Simulation summary

ordered In₀.₆Al₀.₄P₀.₂Sb₀.₈ (010) surface (No. 8), film 4.4 angstroms in thickness
functional: HSE
E_vac − E_CBM: 3.46 eV

BiSc₂Se (112̄0) surface (No. 160), film 7.8 angstroms in thickness
functional: r²SCAN
E_vac − E_CBM: 3.82 eV

InGaSSe (Pmn21), (110) surface, 11.8 Å film
functional: PBEsol+D3
remark: doubtful: the cells may differ in a second way, such as a distortion that only some of them made, so their differences needn't come from the stated change
E_vac − E_CBM: 3.84 eV

PdRb₂H₄ (100) surface (No. 136), film 8.7 angstroms in thickness
functional: AM05
E_vac − E_CBM: 0.92 eV

pyrite-type GeN₂ (001) surface (No. 205), film 7.0 angstroms in thickness
functional: r²SCAN
E_vac − E_CBM: 3.80 eV

GeP (No. 166), isolated sheet, 3L
functional: HSE06+D3(BJ)
E_vac − E_CBM: 4.52 eV

HfSnPtSe6, sheet
functional: mTASK
E_vac − E_CBM: 4.29 eV

AlCaSiH (112̄0) surface (No. 156), film 4.1 angstroms in thickness
functional: TASK
E_vac − E_CBM: 2.99 eV

ZrBr₂ (101̄1) surface (No. 148), film 14.5 angstroms in thickness
functional: HSEsol+SOC
E_vac − E_CBM: 4.30 eV

MnAg₃F₇ (010) surface (No. 8), film 10.6 angstroms in thickness
functional: HSE03
remark: doubtful: this k-mesh is coarse for a metal
E_vac − E_CBM: 4.79 eV

AgPS (Pnma), (100) surface, 11.8 Å film
functional: optB88-vdW
E_vac − E_CBM: 4.58 eV

ordered W₀.₄Mo₀.₆S₁.₈Se₀.₂, neutral V_S (site 6 of 9) in a sheet, 30-atom supercell
functional: HISS
remark: doubtful
E_vac − E_CBM: 4.49 eV

MoCu₂Se₄, W_Mo in a sheet, 1/4 substitution
functional: GGA-PBEsol
E_vac − E_CBM: 4.20 eV

Sr2CuGaO3S (P4/nmm), (100) surface, 5.8 Å film
functional: HSE12
E_vac − E_CBM: 2.60 eV

GaZn₂PN₄ (100) surface (No. 82), film 6.7 angstroms in thickness
functional: GGA-PBEsol
remark: doubtful: the cell's symmetry or starting geometry may have kept it from a lower structure
E_vac − E_CBM: 5.81 eV

Tl2GeF6 (Fm-3m), (110) surface, 12.0 Å film
functional: r²SCAN-L
E_vac − E_CBM: 2.76 eV

ordered PbS₀.₅Te₀.₅ (112̄0) surface (No. 160), film 8.5 angstroms in thickness
functional: DFT-LDA
E_vac − E_CBM: 3.79 eV

Be₂SrPAs (100) surface (No. 107), film 3.7 angstroms in thickness
functional: DFT-LDA
remark: doubtful: the cells may differ in a second way, such as a distortion that only some of them made, so their differences needn't come from the stated change
E_vac − E_CBM: 3.30 eV

Ba₄SiCl₄ (110) surface (No. 12), film 13.2 angstroms in thickness
functional: WC
E_vac − E_CBM: 2.03 eV

1T-HfSe₂, isolated sheet, 1L
functional: rev-vdW-DF2
E_vac − E_CBM: 5.14 eV

CuLuO₂ (112̄0) surface (No. 166), film 3.4 angstroms in thickness
functional: r²SCAN
E_vac − E_CBM: 2.46 eV

hexagonal La₂O₂S (112̄0) surface, film 8.0 angstroms in thickness
functional: GGA-PBEsol
E_vac − E_CBM: 1.72 eV

RhAsS (P213), (001) surface, 14.4 Å film
functional: r²SCAN
E_vac − E_CBM: 4.76 eV

Mg2SSe (Pmmn), (010) surface, 10.6 Å film
functional: optB86b-vdW
E_vac − E_CBM: 3.10 eV

Ra2Sn (Fm-3m), (111) surface, 9.8 Å film
functional: HSEsol
E_vac − E_CBM: 2.03 eV

ZrSnTe4 (Imma), (110) surface, 11.2 Å film
functional: GGA-PBEsol
E_vac − E_CBM: 5.10 eV

Sn₂Pt₃SeS₉ (No. 8), isolated sheet, 2L
functional: r²SCAN+D3(BJ)
remark: doubtful
E_vac − E_CBM: 4.88 eV

ZrSe2 (P63mc), sheet, 4 layers
functional: HSE06+D3
remark: doubtful
E_vac − E_CBM: 5.12 eV
lab value: ZrSe2 (P-3m1): electron affinity = 5.02 eV ((001) face, photoemission threshold minus known band gap)

AlCl3 (R-3), sheet, 4 layers
functional: r²SCAN+D3(BJ)
E_vac − E_CBM: 2.14 eV

GaNa₄I₅ (100) surface (No. 12), film 19.7 angstroms in thickness
functional: HISS
E_vac − E_CBM: 1.94 eV

ordered YP₀.₈Sb₀.₂ (112̄0) surface (No. 166), film 4.0 angstroms in thickness
functional: GGA-PBEsol
E_vac − E_CBM: 3.51 eV

ZrK₂F₆ (010) surface (No. 15), film 11.4 angstroms in thickness
functional: DFT-LDA
E_vac − E_CBM: 1.73 eV